DFT results

formula; space group; system; theory; remark; result; measured
calcium molybdenum oxide; I4_1/a; -; PET-OMAD-S (machine-learned potential); -; volume per atom 13 Å3/atom; volume 12.98 Å³/atom (diffraction)
indium gallium selenide In3GaSe4; I422; -; DFT (LDA); doubtful: it includes the strain energy of another functional's geometry; mixing energy relative to InSe and GaSe in the I4/mcm structure 35.86 meV/atom; -
BN; F-43m; (110) surface, 9.0 Å film; DFT-PBE; -; calculated lowest direct band-gap energy E_dir 2.697 eV; BN (hexagonal layered, P63/mmc): smallest direct gap 6.36 eV (film, 300 K, photocurrent excitation spectroscopy)
zirconium titanium nitride ZrTiN2; P-6m2; (11-20) face, 6.1 Å slab; vdW-DF-cx; doubtful: it includes the strain energy of another functional's geometry; surface energy γ 3.1 J m-2; -
Cu2NF; P-4m2; -; DFT-PBEsol; doubtful: the average over energy may be far from the value at the Fermi level itself, and can even change the other way; DOS near EF (about ±0.4 eV) 0.369 states/eV per atom; -
chalcopyrite MgSiN2; I-42d; -; PET-OMat-S (machine-learned potential); -; E_form -1.2 eV atom⁻¹; -
intermetallic AgPb(1 1 0) surface; Pm-3m; 15.5 Å slab; DFT-PBE; -; work function 4.0 eV; -
Zr2VW3Si3; Amm2; -; DFT-r2SCAN; -; volume per atom 16 Å3/atom; -
Heusler MnRh2Ge(1 1 0) surface; -; 4.3 Å slab; CHGNet 0.3.0 (machine-learned potential); -; surface energy γ 0.8 J m-2; -
Cu2O; Pn-3m; (111) surface, 5.0 Å film; DFT (LDA); -; ionization energy 5.6 eV; ionisation energy 5.78 eV ((111) face, 90 K, 6 eV laser photoemission)
Ta2Nb5WC2N6; I4mm; -; PET-OMAD-S (machine-learned potential); doubtful: the cell and its end members may not have kept one structure; mixing energy relative to TaNb3CN3 and TaW3CN3 in the P4mm structure 31.19 meV/atom; -
InAlAsSb; P2221; (110) surface, 13.1 Å film; DFT (LDA); -; calculated bandgap energy 0.8 eV; -
tetragonal perovskite strontium hafnium oxide; -; -; DFT-PBE; -; calculated bandgap energy 4.0 eV; SrHfO3 (cubic perovskite, Pm-3m): band gap 6.1 eV
K2NaAlF6; Fm-3m; (110) surface, 11.5 Å film; DFT-r2SCAN; -; "mean nearest-neighbor separation 2.024 Å; height difference between the highest and lowest nuclei in the film 10.83 Å; shortest interatomic distance d_min 1.752 Å"; -
Ga2Al3PAs4(1 0 0) surface; I-4m2; 8.0 Å slab; DFT-PBEsol; -; electron affinity 4.3 eV; -
corundum divanadium trioxide(0001) surface; -; 9.5 Å slab; PBEsol+U; doubtful: the run may have ended in a false, metastable or unconverged electronic or spin state; work function 2.8 eV; V2O3 (R-3c): work function 4.9 eV (average for clean surface)
rutile titanium(IV) oxide(1 1 0) surface; -; 13.0 Å slab; DFT-PBEsol; -; electron affinity 5.4 eV; TiO2 (rutile, P42/mnm): electron affinity 4 eV
aluminium nitride; -; O_i^{0}, 36 atoms/cell; HSE06@PBE; -; "calculated maximum gap around the Fermi energy 5.381 eV; calculated ε(lowest unoccupied) − ε(highest occupied) 5.381 eV"; undoped AlN (P63mc): band gap 6.28 eV
B2NP(11-20) surface; P3m1; 7.2 Å slab; DFT-HSE06; -; ionization energy 5.3 eV; -
γ-TiAl; P4/mmm; neutral Al vacancy, 32-atom cell; r2SCAN+rVV10; -; DOS near EF (about ±0.4 eV) 0.837 states/eV per atom; -
magnesium yttrium germanide MgY2Ge2; P4/mbm; -; DFT-r2SCAN; -; DOS near EF (about ±0.4 eV) 0.255 states/eV per atom; -
magnesium zinc selenide MgZnSe2; R3m; (11-20) face, 8.2 Å slab; PBEsol+D3(BJ); -; electron affinity 3.7 eV; -
HfTiNb4Mn2P4; Pm; -; DFT-PBE; -; calculated bandgap energy 0.0 eV; -
MAX-phase Ti2CGe; -; Mo_Ti, site fraction 1/16; DFT-r2SCAN; doubtful: it includes the strain energy of another functional's geometry; substitution energy 1.3 eV; -
novgorodovaite (CaCH2O3Cl); -; La_Ca, site fraction 1/4; HSE06@PBE; -; "calculated maximum gap around the Fermi energy 3.782 eV; calculated ε(lowest unoccupied) − ε(highest occupied) 1.302 eV; net spin magnetisation per cell 1 μB; largest local magnetic moment (spin contribution) 0.092 μB"; -
In2Ga2Se3Te; -; As_Se (site 3 of 3) in a sheet, 16.7% As-doped; DFT-PBEsol; -; z_max − z_min of the atomic positions 5.274 Å; -
cadmium aluminum indium telluride CdAlInTe4; I-4; Al_In^{0}, 35-atom cell, μi = μi(pure element); DFT-r2SCAN; -; defect formation energy -0.2 eV; -
α-calcium dihydride(0 1 0) surface; -; 3.5 Å slab; DFT-PBE; -; electron affinity 1.7 eV; -
CsMnI3; P63/mmc; K substituting for Cs, 1 in 6; DFT-PBE; -; "net spin magnetisation per cell 0.000 μB; largest local magnetic moment (spin contribution) 4.323 μB"; -
Mg3CdHg5Zn3S12; P31m; V_S^{0} (site 4 of 6), 24 atoms/cell; DFT-PBEsol; -; "average outward relaxation of the first-neighbor shell around the defect -0.349 Å; largest host-atom relaxation distance 0.589 Å"; -
gallium indium aluminum nitride GaInAlN3; C2/m; (1 0 0) face, 22.5 Å slab; DFT (LDA); -; calculated lowest direct band-gap energy E_dir 0.223 eV; -
platinum palladium nickel silicide PtPd2NiSi4; Pm; Pd_Pt^{0} (site 2 of 2), 32 atoms/cell; DFT-PBEsol; -; "average outward relaxation of the first-neighbor shell around the defect -0.005 Å; largest host-atom relaxation distance 0.024 Å"; -